{"formula": "HgInGaSe₄", "sg": "Aem2", "xc": "PET-OMat-S (machine-learned potential)", "remark": "without LO-TO splitting", "ω_max(Γ) [cm-1]": 239}
{"formula": "tetragonal barium titanate", "sg": "P4mm", "xc": "SevenNet-0 (machine-learned potential)", "atomic volume [Å³ per atom]": 13.6, "measured": "volume 12.86 Å³/atom (diffraction)"}
{"formula": "wurtzite silver iodide", "xc": "MACE-MPA-0+D3(BJ) (machine-learned potential)", "Hill-averaged shear modulus G_H [GPa]": 4.17, "E_VRH [GPa]": 11.96, "elastic constant C11 [GPa]": 35.20, "elastic constant C12 [GPa]": 27.80, "elastic constant C13 [GPa]": 25.59, "elastic constant C33 [GPa]": 42.81, "measured": "shear modulus 4.4 GPa (β), Young's modulus 12 GPa (β), C11 29.3 GPa (β, single crystal, 298 K, constant electric field), C12 21.3 GPa (295 K), C13 19.6 GPa (wurtzite, 298 K), C33 35.4 GPa (wurtzite, 298 K)"}
{"formula": "PbSnNCl", "sg": "R3m", "xc": "DFT (PBEsol)", "density of states N(E) averaged over approximately E_F ± 0.2 eV [states/eV per atom]": 0.205}